At the DFT-LDA level, Ag2Ni3Y [P6/mmm] shows a formation energy from the elements of -0.12 eV/atom. At the DFT (PBEsol) level, GaGe3Ti2 [Amm2] shows a formation energy from the elements of -0.54 eV/atom. At the MS-PBEl level, C3Hf2Mo2N [Pmmm] shows a formation energy from the elements of -0.51 eV/atom. At the MS2 level, Al3In4P4Sb3 [R3m] (remark: doubtful: it includes the strain energy of another functional's geometry) shows a formation energy from the elements of -0.23 eV/atom. According to hybrid DFT (HSE06), SrCuBiS3 [Cmcm] has a formation energy from the elements of -1.01 eV/atom. According to DFT-LDA, BiSbSc3Te [C2/c] has a formation energy from the elements of -1.08 eV/atom. At the RPA@r2SCAN level, marcasite-type nickel diselenide shows a formation energy from the elements of -0.27 eV/atom. Measurements on NiSe2 (Pa-3) find a formation enthalpy of -109 kJ/mol (give or take 0.044, at 298 K). According to mBEEF, magnesium hafnate (MgHfO3) [Cmcm] has a formation energy from the elements of -3.30 eV/atom. At the WC level, BaGe2Sn3 [P6/mmm] (remark: doubtful: it includes the strain energy of another functional's geometry) shows a formation energy from the elements of -0.20 eV/atom. According to DFT (PBEsol), Ag3HfNaS4 [P-43m] has a formation energy from the elements of -0.77 eV/atom. According to DFT (r2SCAN), MgPb4SSe4 [R3m] has a formation energy from the elements of -0.66 eV/atom. At the MACE-MPA-0 (machine-learned potential) level, Hf2In3NbTi6 [Cmmm] shows a formation energy from the elements of -0.11 eV/atom. At the hybrid DFT (HSE06) level, K2O4PTl [I-42m] shows a formation energy from the elements of -1.95 eV/atom. At the DFT-LDA level, Cd6S5Se [P31m] (remark: doubtful: it includes the strain energy of another functional's geometry) shows a formation energy from the elements of -0.64 eV/atom. According to DFT (PBEsol), InO3Sb [R3m] has a formation energy from the elements of -1.46 eV/atom. According to DFT (PBEsol), ordered In0.4Ga0.4Al0.2P [I-4m2] has a formation energy from the elements of -0.34 eV/atom.